First-principles data

Formula; Symmetry; System; Theory; Remark; Highest Γ-point phonon frequency [cm^-1]; experiment
ZB GaAs; -; -; DFT (r2SCAN); without LO-TO splitting; 265; highest zone-centre phonon = 269.1 cm⁻¹ (polycrystal, 295 K, micro-Raman)
fluorite-type NiSi₂; -; uniaxial [001] strain of +2.4%; DFT (PBE); without LO-TO splitting; 320; -
B1 InN; -; uniaxial [001] strain of +1.5%; GFN1-xTB (tight binding); without LO-TO splitting; 264; InN (F-43m): highest zone-centre phonon = 457 cm⁻¹ (film, Raman scattering)
zinc-blende CdTe; F-43m; -; DFT (PBEsol); without LO-TO splitting; 143; highest zone-centre phonon = 141 cm⁻¹ (Raman scattering)
ZrSi₂CGe₂; Imm2; -; SevenNet-l3i5 (machine-learned potential); without LO-TO splitting; 800; -
ReSSe; -; atomically thin sheet; MACE-MPA-0 (machine-learned potential); without LO-TO splitting; 375; -
SnGe₂; Pnnm; -; DFT (PBE); without LO-TO splitting; 212; -
La3YO4Cl4; I4mm; -; MACE-MPA-0 (machine-learned potential); without LO-TO splitting; 510; -
Ga2AlAs3; P3m1; -; DFT (r2SCAN); without LO-TO splitting; 371; -
Ga₅AlN₆; P3m1; -; DFT (PBE); without LO-TO splitting; 756; -
cubic perovskite KZnF₃; -; uniaxial strain ∥ [001]: -2.4%, transverse dimensions constant; DFT (r2SCAN); without LO-TO splitting; 496; KZnF3 (Pm-3m): highest zone-centre phonon = 408 cm⁻¹ (at room temperature, by infrared reflectivity, on a single crystal)
AgRu3; Pm-3m; -; DFT (LDA); "doubtful; without LO-TO splitting"; 232; -
gamma-ZrH; -; -; DFT (PBEsol); without LO-TO splitting; 1350; -
L12 PdAu₃; Pm3̄m; uniaxial [001] strain of +3%; DFT (PBEsol); without LO-TO splitting; 175; -
Pt2Cu3Al5; P4/mmm; -; PET-OMat-S (machine-learned potential); without LO-TO splitting; 363; -
ScTlSe2; R-3m; -3.6% uniaxial strain along [0001]; PET-OMat-S (machine-learned potential); without LO-TO splitting; 249; -
Cd₂HgS₂Se; P3m1; -; PBE+D3(BJ); without LO-TO splitting; 287; -
NaBiO₂; R3̄m; -; DFT (PBE); without LO-TO splitting; 456; -
YGaAl₂N₄; P3m1; uniaxial [0001] strain of -3%; DFT (PBE); without LO-TO splitting; 804; -
Y2Tl5In; I4/mmm; -; MACE-MPA-0 (machine-learned potential); without LO-TO splitting; 120; -
NaInO₂; R3̄m; -; SevenNet-0 (machine-learned potential); without LO-TO splitting; 501; -
PbCdI4; P3m1; +3.6% biaxial strain in the (0001) plane; PBE+D3(BJ); without LO-TO splitting; 126; -
Sr₂SnNbO₆; P4/mmm; -; SevenNet-l3i5 (machine-learned potential); without LO-TO splitting; 632; -
ordered CdSe₀.₅Te₀.₅; P3m1; biaxially strained by +1.6% in the (0001) plane, cell otherwise fixed; DFT (PBEsol); without LO-TO splitting; 169; -